Calculated properties

According to r²SCAN, BeMn2Se2Te (P3m1) (remark: not the ground state) has a volume per atom of 24.8 A^3/atom.

According to HSE, CsRbK2Sr4Bi4 (I4mm) (+0.8% biaxial strain in the (001) plane) has an electron effective mass of 0.17 m0.

According to GGA-PBEsol, Cd8S6TeSe (Pm) has a formation energy of -0.56 eV/atom.

At the evGW0@r2SCAN level, CaZn3Se3Te (R3m) shows a calculated smallest direct gap of 2.181 eV.

At the HSE level, B19 WIr (Pmma) (-1.2% uniaxial strain along [001]) shows a DOS near E_F (about ±0.2 eV) of 0.469 states/eV per atom, an average Fermi velocity of 6.616 10⁵ m/s, an E_strained − E_unstrained of 4.051 meV/atom and a σ (uniaxial, tension positive) of -7.355 GPa.

At the MACE-MPA-0 (machine-learned potential) level, CaGa (Pnma) shows a volume per atom of 26.8 A^3/atom.

At the PBE+U level, orthorhombic Gd5Ga2P (Amm2, #38) shows a maximum site-projected spin moment of 7.070 μ_B.

According to HSE12s, tetragonal Ti4O5 (I4/m, #87) (+2% uniaxial strain parallel to [001]) has a calculated band gap of 0.00 eV.

According to r²SCAN, Pd5Si2 (C2/c) (at 4 GPa) has a DOS near E_F (about ±0.4 eV) of 0.302 states/eV per atom.

At the PET-OMat-S (machine-learned potential) level, orthorhombic CdPbPSb (I2_12_12_1, #24) shows a lowest zone-center optical phonon frequency (negative if imaginary) of 35.75 cm^-1.

At the r²SCAN level, anti-Ruddlesden–Popper Ca4As2O (I4/mmm) (-0.75% biaxial strain in the (100) plane) shows a volume per atom of 22.5 A^3/atom.

At the MACE-MPA-0+D3(BJ) (machine-learned potential) level, triclinic C6H3F5O3Se (P-1, #2) shows a volume per atom of 12.0 A^3/atom.

According to r²SCAN, BaPb2Te2Se (Immm) (on the lattice of SrPb2Te2Se) has a G_VRH of 20.37 GPa, a polycrystalline Young's modulus (Hill) of 53.81 GPa, an isotropic Poisson ratio (VRH) of 0.321, a longitudinal sound speed in the polycrystalline material of 3.268 km s⁻¹ and a transverse acoustic velocity v_T in polycrystalline form of 1.679 km s⁻¹.

According to BEEF-vdW, orthorhombic SiGe10C3 (Imm2, #44) (remark: doubtful) has a DOS near E_F (about ±0.4 eV) of 0.147 states/eV per atom.

At the r²SCAN level, Ba2NiO3F (P4/nmm) shows a calculated band gap of 0.00 eV.

According to TM, tetragonal PtPd3Ni4 (I4/mmm, #139) (+1.5% (001) biaxial strain) has a magnetic moment of 0.56 μB per atom.

According to PET-MAD-S 1.6 (machine-learned potential), rhombohedral GaAl4N2P3 (R3m, #160) (+0.8% (10-10) biaxial strain) has a volume per atom of 16.4 A^3/atom.

At the r2SCAN+D3(BJ) level, rhombohedral La2SnBr2 (R-3m, #166) (+1% (0001) biaxial strain) shows an E_strained − E_unstrained of 1.473 meV/atom and an avg. in-plane stress (+ = tension) of 0.655 GPa.

At the PET-OMat-S (machine-learned potential) level, YIn2BiTe4 (P2/m) shows a lowest zone-center optical phonon frequency (negative if imaginary) of 23.34 cm^-1.

At the GGA-PBEsol level, tetragonal CoAu7 (I4/mmm, #139) shows a transverse acoustic velocity v_T in polycrystalline form of 1.102 km s⁻¹ and a θ_D^el of 147.0 K.

According to r2SCAN+D3(BJ)-ATM, α-CF4 (under 8 GPa) has a volume per atom of 9.2 A^3/atom. Experimentally, CF4 (C2/c) at ambient pressure has a volume of 13.28 Å³/atom (diffraction).

According to HSE, monoclinic CdClI (C2/m, #12) has a calculated smallest direct gap of 3.574 eV.

At the PET-OMat-S (machine-learned potential) level, monoclinic Co3Ag4Cu (P2/m, #10) (+0.5% (001) biaxial strain) shows a volume per atom of 14.7 A^3/atom.

According to rSCAN, Ca2PtRhSi2 (P21/m) (-1.5% biaxial strain in the (001) plane) has a DOS near E_F (about ±0.4 eV) of 0.522 states/eV per atom.